## ZnHgO2 (R-3m, #166), (01-12) surface plane
r²SCAN+rVV10 results
IP: 5.34 eV

## AuKTe (P6_3/mmc, #194), (11-20) surface plane
r²SCAN+rVV10 results
IP: 4.35 eV

## ZrTeO4 (P2_1/c, #14), (100) surface plane
r²SCAN+rVV10 results
IP: 6.21 eV

## HfSiS4 (C2/m, #12), (001) surface plane
r²SCAN+rVV10 results
IP: 6.89 eV

## Cu3CsO2 (P2_1/m, #11), (001) surface plane
r²SCAN+rVV10 results
IP: 1.92 eV

## Ba2SbH (P4/nmm), (001) surface
r²SCAN+rVV10 results
IP: 2.57 eV

## Bi3DyO6 (R-3, #148), (11-20) surface plane
r2SCAN results
remark: 4f levels left out
IP: 4.97 eV

## LaBSe3 (Pna2_1, #33), (100) surface plane
r²SCAN+rVV10 results
IP: 5.46 eV

## ThNaKP2 (P-3m1, #164), (01-14) surface plane
r²SCAN+rVV10 results
IP: 2.84 eV

## Mg2PoTe (R-3m, #166), (10-14) surface plane
r²SCAN+rVV10 results
IP: 4.84 eV

## AlOI (Pca2_1, #29), (010) surface plane
r²SCAN+D4 results
IP: 5.66 eV

## La2O2Te (I4/mmm, #139), (103) surface plane
r2SCAN results
IP: 3.63 eV

## zincblende BeTe, (110) surface plane
r²SCAN+rVV10 results
IP: 5.48 eV

## SrInGeH (P3m1), (11-20) surface
r²SCAN+rVV10 results
IP: 4.15 eV

## TaOF3 (Cmcm, #63), (100) surface plane
r²SCAN+rVV10 results
IP: 10.03 eV

## Cd2PbBr6 (R-3m, #166), (0001) surface plane
r²SCAN+rVV10 results
IP: 6.98 eV

## WSiO5 (P4/n), (001) surface
r²SCAN+rVV10 results
IP: 8.89 eV

## ScBeAlC2 (P2/m), (201) surface
r2SCAN results
IP: 3.50 eV

## Sr2PdAs2 (Immm), (110) surface
r2SCAN results
IP: 2.62 eV

## SrTiO3 (Cmcm), (010) surface
r²SCAN+rVV10 results
IP: 3.61 eV
lab value: SrTiO3 (cubic perovskite, Pm-3m): ionisation energy 7.5 eV ((001) face, photoelectron spectroscopy)

## NbOCl3 (C2/c, #15), (100) surface plane
r²SCAN+rVV10 results
IP: 7.84 eV